Hg6Se4TeS [Cm, #8] was studied in PBEsol+D3(BJ), where its calculated VBM–CBM gap equals 0.00 eV. Within PBEsol, YZnSn2 intermetallic [P4/nmm, #129] (+1% biaxial strain in the (001) plane, other dimensions held) is found to have a calculated VBM–CBM gap of 0.00 eV. the lithium barium selenide Li2BaSe2 [P-3m1, #164] (on the lattice of Li2BaS2) was studied in r2SCAN+D3(BJ), where its calculated VBM–CBM gap equals 2.72 eV. the gallium aluminum nitride GaAlN2 [P4/mmm, #123] (-3% uniaxial strain along [100]) was studied in HSE06, where its calculated VBM–CBM gap equals 2.45 eV. Within HISS, In2Ga3P3Te2Se [Pmm2, #25] is found to have a calculated VBM–CBM gap of 1.40 eV. Ga2CS [I-42d, #122] (on the lattice of Al2CS) was studied in DD-r2SCANH, where its calculated VBM–CBM gap equals 2.74 eV. Hg3AsClI2 [Pm, #6] was studied in r2SCAN, where its calculated VBM–CBM gap equals 0.64 eV. wurtzite BAs (-3% uniaxial strain along [0001]) was studied in mBJ, where its calculated VBM–CBM gap equals 1.49 eV. As measured, unstrained BAs (cubic (zinc blende), F-43m) has a band gap of 1.82 eV (single crystal, 300 K, UV-visible absorption). the strontium lead molybdenum oxide SrPbMo2O8 [I-4, #82] was studied in DD-RSH-CAM, where its calculated VBM–CBM gap equals 5.18 eV. Ag2In2TeSe3 [C2, #5] was studied in r2SCAN+D3(BJ), where its calculated VBM–CBM gap equals 0.45 eV. the iron cobalt germanide Fe2CoGe [C2/m, #12] was studied in LDA, where its calculated VBM–CBM gap equals 0.00 eV. Within PBEsol+SOC, MnSiAl [P4_2/mmc, #131] is found to have a calculated VBM–CBM gap of 0.00 eV.